Simulation summary

compound  symmetry  functional  result  measured
tetragonal BaNb4O6  P4/mmm  r2SCAN  net magnetic moment 0.00 μB per atom  -
VFeCo4Ga2  I41/amd  r2SCAN  volume 11.6 Å³ per atom  -
ilmenite NaSbO3  -  optB86b-vdW  volume 13.2 Å³ per atom  volume 12.92 Å³/atom (diffraction)
trigonal Pb2La4Cl3  P-3m1  linear response in r2SCAN  electron-phonon coupling λ 0.44  -